Computed values

PBEsol gives WV2C2Si (space group P6_3/mmc) (lattice fixed to that of WTi2C2Si) a calculated band gap of 0.00 eV.

HSE06 predicts that SrMgCu2As2 (space group P-3m1) has a calculated band gap of 0.54 eV.

HSE06 predicts that Ti3Nb2Pd (space group P4/mmm) has a calculated band gap of 0.00 eV.

vdW-DF3-opt1 predicts that GaO (space group Imm2) has a calculated band gap of 1.50 eV.

HSE06 predicts that Mg2Si (space group Fm-3m) (+4.5% shear strain between [001] and [110]) has a calculated band gap of 0.34 eV. Experiment gives unstrained Mg2Si (cubic, Fm-3m) a band gap of 0.77 eV.

GFN1-xTB (tight binding) predicts that Ge2Si (space group Imm2) (-3% uniaxial strain along [001]) (remark: doubtful: so small a gap may close between the k-points) has a calculated band gap of 0.10 eV.

PBEsol gives Al3NP2 (space group P3m1) (remark: doubtful: the gap is so narrow that the bands may be crossed or inverted) a calculated band gap of 0.02 eV.

HSE06 predicts that WMoO4 (space group Cmmm) (-2.25% uniaxial strain along [001]) has a calculated band gap of 0.00 eV.

HSE06 gives hcp Fe (space group P63/mmc) (+1.5% biaxial strain in the (11-20) plane, other dimensions held) a calculated band gap of 0.00 eV. In the lab, unstrained Fe (Im-3m) shows a band gap of 0 eV (a metal, no gap).

BEEF-vdW gives Nb2TeSe3 (space group P3m1) a calculated band gap of 0.00 eV.

LDA gives Hf2OS (space group P6_3/mmc) (lattice fixed to that of Hf2CS) a calculated band gap of 0.00 eV.

HSEsol gives LaRu (space group P6_3/mmc) a calculated band gap of 0.00 eV.

HSE06+D3(BJ) gives Hf2ZrSe2Te4 (space group P3m1) (uniaxial [11-20] strain of -1.6%) a calculated band gap of 0.00 eV.

HSE06 predicts that PbCdSnTe3 (space group Imm2) has a calculated band gap of 0.00 eV.

HISS gives Hg2SnGeP4 (space group I-4) a calculated band gap of 1.11 eV.

HSE06 predicts that In2GaBSb2As2 (space group Pmm2) has a calculated band gap of 0.00 eV.

HSE06+D3(BJ) gives Al3GaTe2SeS (space group Cm) a calculated band gap of 1.58 eV.

CAM-B3LYP gives InAl4As2Sb3 (space group Cm) a calculated band gap of 4.35 eV.

r2SCAN predicts that CaAl3Ge (space group Cm) has a calculated band gap of 0.00 eV.

HSE06 gives NaCuHgSnSe4 (space group I-4) (under biaxial strain of +2.4% in the (110) plane) a calculated band gap of 0.81 eV.

GW (G₀W₀@r2SCAN) predicts that K2YBiTe4 (space group P2/m) has a calculated band gap of 2.48 eV.

AM05 gives MgCd3Hg2Te6 (space group P3m1) (uniaxial [1-100] strain of +1.2%) (remark: doubtful: the gap is so narrow that the bands may be crossed or inverted) a calculated band gap of 0.07 eV.

optB88-vdW predicts that Mg2Cd2STe3 (space group Cm) (-3.6% biaxial strain in the (001) plane) has a calculated band gap of 1.07 eV.

r2SCAN+D3(BJ) predicts that Bi4Se2S (space group R-3m) (under an applied pressure of 4.5 GPa) has a calculated band gap of 0.00 eV.